{"compound": "Mg2C", "space_group": "Fm-3m", "system": "(111) surface, 18.8 Å film", "method": "HSE06", "theoretical smallest direct gap [eV]": 1.506}
{"compound": "SrAg2Te2", "space_group": "P-3m1", "method": "TASK", "theoretical smallest direct gap [eV]": 2.102}
{"compound": "Nb2Sn3S6Se4", "space_group": "Cm", "system": "sheet, 1 layer", "method": "HISS", "theoretical smallest direct gap [eV]": 0.748}
{"compound": "rhombohedral In3Ga2P4Sb", "space_group": "R3m", "system": "(11-20) face, 4.1 Å slab", "method": "HSE06", "theoretical smallest direct gap [eV]": 2.428}
{"compound": "monoclinic ScAgTe2", "space_group": "P2/m", "method": "HSE12s", "theoretical smallest direct gap [eV]": 1.528}
{"compound": "rhombohedral KTaO3", "space_group": "R-3", "system": "(11-20) face, 10.9 Å slab", "method": "HSE06", "theoretical smallest direct gap [eV]": 6.010, "expt.": "bulk KTaO3 (Pm-3m): smallest direct gap = 4.35 eV (single crystal, spectroscopic ellipsometry)"}
{"compound": "rock-salt SrS", "space_group": "Fm-3m", "method": "HSE06", "theoretical smallest direct gap [eV]": 3.984, "expt.": "smallest direct gap = 4.83 eV (NaCl structure, 2 K, at X)"}
{"compound": "tetragonal RbLi2F3", "space_group": "I4/mmm", "system": "(100) face, 3.9 Å slab", "method": "GGA-PBEsol", "theoretical smallest direct gap [eV]": 5.853}
{"compound": "Cd2ZnS2Te", "space_group": "Cm", "system": "(010) surface, 4.1 Å film", "method": "HISS+SOC", "theoretical smallest direct gap [eV]": 3.500}
{"compound": "monoclinic KAuBr3", "space_group": "C2/m", "system": "(100) face, 10.8 Å slab", "method": "HISS", "theoretical smallest direct gap [eV]": 1.551}
{"compound": "hexagonal CsMgI3", "space_group": "P6_3/mmc", "system": "(10-10) face, 14.1 Å slab", "method": "r2SCAN+D4", "theoretical smallest direct gap [eV]": 4.071, "expt.": "bulk CsMgI3 (CsNiCl3 type, P63/mmc): band gap = 4.8 eV (approximate value)"}
{"compound": "Zr2N2O", "space_group": "I4/mmm", "method": "HISS", "theoretical smallest direct gap [eV]": 3.720}
{"compound": "monoclinic CsMgInAs2", "space_group": "C2/m", "system": "(010) face, 4.4 Å slab", "method": "HSE06", "theoretical smallest direct gap [eV]": 1.907}
{"compound": "CaFeCoC2", "space_group": "I-4m2", "system": "(100) surface, 6.8 Å film", "method": "HSE06", "theoretical smallest direct gap [eV]": 0.281}
{"compound": "monoclinic Mo2SSe2Te", "space_group": "C2/m", "system": "2D sheet, 1-layer", "method": "HSE06+D3", "theoretical smallest direct gap [eV]": 2.017}
{"compound": "trigonal ZrSn2Se6", "space_group": "P-31m", "method": "HSE06+D3", "theoretical smallest direct gap [eV]": 1.089}
{"compound": "tetragonal In4GaAs5", "space_group": "I-4", "method": "HSEsol", "theoretical smallest direct gap [eV]": 0.415, "expt.": "Ga0.2In0.8As (alloy, F-43m): band gap = 0.51 eV (film, 300 K, direct, epitaxial single crystal on (100) GaAs, n = 1e17 to 1e18 cm-3, electroreflectance)"}
{"compound": "monoclinic BaSiSe3", "space_group": "C2/m", "system": "(001) face, 5.3 Å slab", "method": "HSE06", "theoretical smallest direct gap [eV]": 3.568}
{"compound": "monoclinic Tl3In2I5", "space_group": "C2/m", "method": "HISS", "theoretical smallest direct gap [eV]": 2.411}
{"compound": "monoclinic ThSe2Cl2", "space_group": "C2/m", "system": "2D sheet, 3 layers thick", "method": "HSE12", "theoretical smallest direct gap [eV]": 2.587, "hole mass (harmonic mean over directions) [m_e]": 2.879}
{"compound": "monoclinic Sc2Se3", "space_group": "P2_1/m", "method": "r²SCAN", "theoretical smallest direct gap [eV]": 1.375, "expt.": "Sc2Se3 (Fddd): band gap = 2.13 eV"}
{"compound": "orthorhombic SnHg3Se4", "space_group": "Pmn2_1", "system": "(110) face, 11.4 Å slab", "method": "HSE06", "theoretical smallest direct gap [eV]": 1.487}
{"compound": "tetragonal Ga2GeTe", "space_group": "I-42d", "method": "r2SCAN+rVV10", "theoretical smallest direct gap [eV]": 0.611}
{"compound": "ilmenite-type SnTiO3", "space_group": "R-3", "system": "sheet, 2 layers", "method": "HISS", "theoretical smallest direct gap [eV]": 2.997}
{"compound": "orthorhombic Cu2SiS3", "space_group": "Cmc2_1", "system": "(110) face, 5.4 Å slab", "method": "HSE06", "theoretical smallest direct gap [eV]": 2.443, "expt.": "bulk Cu2SiS3 (Cc): band gap = 2.56 eV (powder)"}
{"compound": "SnHgSe2", "space_group": "R3m", "system": "sheet, 2 layers", "method": "r2SCAN+D3(BJ)", "remark": "doubtful: the gap is so narrow that the bands may be crossed or inverted", "theoretical smallest direct gap [eV]": 0.183}
{"compound": "ZnGeN2", "space_group": "I-42d", "system": "(110) surface, 9.6 Å film", "method": "WC", "theoretical smallest direct gap [eV]": 1.445, "expt.": "bulk ZnGeN2 (Pna21): band gap = 3.2 eV (powder, diffuse reflectance at room temperature)"}
{"compound": "orthorhombic Ag2HgSI2", "space_group": "Cmc2_1", "system": "(100) face, 20.3 Å slab", "method": "r²SCAN", "theoretical smallest direct gap [eV]": 1.822}
{"compound": "orthorhombic SnTe", "space_group": "Pnma", "system": "2D sheet, 1-layer", "method": "HSE06", "theoretical smallest direct gap [eV]": 1.113, "expt.": "SnTe (ferroelectric distorted rock salt, 1 unit cell thick, Fm-3m): band gap = 1.5 eV (few layers, film, 0.63 nm, (001) face, 4.7 K, scanning tunneling spectroscopy)"}
{"compound": "monoclinic Mg2Cd3Te5", "space_group": "C2", "system": "(100) face, 15.3 Å slab", "method": "r²SCAN", "theoretical smallest direct gap [eV]": 1.423, "expt.": "Cd0.6Mg0.4Te (alloy, F-43m): band gap = 2.35 eV (film, 5 K)"}
{"compound": "KPtO6I", "space_group": "P312", "system": "(11-20) surface, 5.2 Å film", "method": "r²SCAN", "theoretical smallest direct gap [eV]": 1.415}
{"compound": "K2NiF4-type K2ZnF4", "method": "HISS", "theoretical smallest direct gap [eV]": 9.207}